DFT results

Formula	Space group	Case	Method	Result	experiment
tetragonal copper(I) perrhenate	I-4, No. 82	-	r2SCAN+U+rVV10	calculated minimum vertical gap between the valence and conduction bands 2.17 eV	-
ScTaS	P4/nmm	-	DFT (r2SCAN)	theoretical density 7.83 g/cm3; cohesive energy (E_coh) 6.27 eV/atom; total DOS at the Fermi energy 0.433 per eV per atom	-
rhombohedral Al4CuRaSi2	R-3m, No. 166	-	DFT (r2SCAN)	ΔEf -0.23 eV/atom	-
KNaThIn2Pb3	Pmm2	-	DFT (r2SCAN)	shear modulus 19 GPa; Young's modulus E 49 GPa	-
trigonal Sr4Cs2Te5	P-3m1, No. 164	-	r2SCAN+rVV10	magnetization M 0.00 μB/atom	-
orthorhombic copper diselenide	Pnnm, No. 58	-	DFT (r2SCAN)	magnetization M 0.00 μB/atom	-
K2CaSnCl6	P21/c	-	r2SCAN+rVV10	theoretical density 2.60 g/cm3; decomposition energy (negative if stable) 25 meV per atom; cohesive energy (E_coh) 3.67 eV/atom	-
cubic ZnCo4Zr	F-43m, No. 216	-	DFT (r2SCAN)	theoretical density 8.37 g/cm3; decomposition energy (negative if stable) 14 meV per atom; cohesive energy (E_coh) 4.51 eV/atom; total DOS at the Fermi energy 1.15 per eV per atom	-
orthorhombic Mn2Y2B7C	Pmc21, No. 26	elements: metals	DFT (r2SCAN)	E_form of the lowest-energy stoichiometric antisite pair 3.22 eV	-
SbS2	C2/m	-	r2SCAN+D4	V/N 24.1 Å^3/atom	-
tetragonal ZnPt4	I4/m, No. 87	-	DFT (r2SCAN)	magnetization M 0.00 μB/atom	-
monoclinic Ca9Ge2S8	Cm, No. 8	V_S^{×} defect, S-rich	DFT (r2SCAN)	formation enthalpy 3.85 eV	-
anti-NiAs-type niobium(III) nitride	-	no spin	DFT (r2SCAN)	V/N 10.7 Å^3/atom	NbN (P63/mmc): volume 10.55 Å³/atom (diffraction)
Zr4Mn3Fe3Ni2	P-6m2	-	the RPA on formation and cohesion (on r2SCAN's orbitals)	cohesive energy E_coh from ACFDT-RPA 4.58 eV/atom	-
orthorhombic Cu2Fe2Si	Cmcm, No. 63	-	DFT (r2SCAN)	largest atomic magnetic moment 2.87 Bohr magnetons; magnetization 1.01 T; abs((N_↑ − N_↓)/(N_↑ + N_↓)) at EF 11 %; lowest energy among non-FM spin configurations, referenced to FM 21 meV per magnetic atom	-
Ca2MnVO6	P21/c	-	DFT (r2SCAN)	ΔEf -2.83 eV/atom	-
monoclinic Ni12Zn7GdO31F	Cm, No. 8	-	r2SCAN+U	theoretical density 5.89 g/cm3; decomposition energy (negative if stable) 115 meV per atom	-
Nb4WO13	P1	-	DFT (r2SCAN)	bulk modulus B0 174 GPa	-
orthorhombic CoZrGe	Pnma, No. 62	-	DFT (r2SCAN)	theoretical density 7.90 g/cm3; decomposition energy (negative if stable) -53 meV per atom; cohesive energy (E_coh) 5.45 eV/atom; total DOS at the Fermi energy 0.64 per eV per atom	-
Hf3Bi2N2	P63/mmc	-	DFT (r2SCAN)	theoretical density 12.38 g/cm3; decomposition energy (negative if stable) 94 meV per atom; cohesive energy (E_coh) 5.82 eV/atom; total DOS at the Fermi energy 0.31 per eV per atom	-
rhombohedral Ag2Sr2SeSF2	R3m, No. 160	-	DD-RSH-CAM with spin-orbit coupling	calculated smallest vertical gap relative to the band gap Eg, both from DD-RSH-CAM 0.00 eV	-
cubic iridium monosilicide	P213, No. 198	-	DFT (r2SCAN)	theoretical density 13.81 g/cm3; decomposition energy (negative if stable) 131 meV per atom; cohesive energy (E_coh) 6.50 eV/atom; total DOS at the Fermi energy 0.07 per eV per atom	IrSi (Pnma): density 13.1 g/cm³
monoclinic NiBF5	C2/c, No. 15	-	r2SCAN+U+rVV10	theoretical density 3.35 g/cm3; decomposition energy (negative if stable) -5 meV per atom	-
Cs3TaTe4	Pnma	-	r2SCAN+rVV10	shear modulus 6 GPa; Young's modulus E 15 GPa	-
triclinic Ti3SrBa2O9	P-1, No. 2	-	hybrid DFT (HSE06)	calculated bandgap energy 5.73 eV	-
monoclinic AlSr3N3	P21/c, No. 14	(100) face	the study of adsorption in HSE06 (starting from r2SCAN+rVV10's structures)	oxygen adsorption energy calculated with the HSE06 hybrid functional 0.32 eV; sulfur adsorption energy calculated with the HSE06 hybrid functional -2.31 eV; ΔΔE_ads(O − S) from HSE06 hybrid DFT 2.63 eV	-
triclinic Sn4MoLaBa10P12	P1, No. 1	-	r2SCAN+rVV10	largest atomic magnetic moment 0.27 Bohr magnetons; magnetization 0.00 T	-
tetragonal YLaC2As	P4/mmm, No. 123	-	DFT (r2SCAN)	ΔEf -0.92 eV/atom	-
Y3AsSe3	Pm-3m	-	r2SCAN+rVV10	theoretical density 5.11 g/cm3; decomposition energy (negative if stable) 83 meV per atom; cohesive energy (E_coh) 5.46 eV/atom	-
Ca2Mo3O8	P-1	-	r2SCAN+U+rVV10	ΔEf -2.47 eV/atom	-
rhombohedral Sb5O6Cl3	R-3, No. 148	-	hybrid DFT (HSE06)	calculated minimum vertical gap between the valence and conduction bands 4.58 eV; theoretical density 1.84 g/cm3	-
tetragonal RuTi2O6	P42/mnm, No. 136	-	r2SCAN+U	magnetization M 0.00 μB/atom	-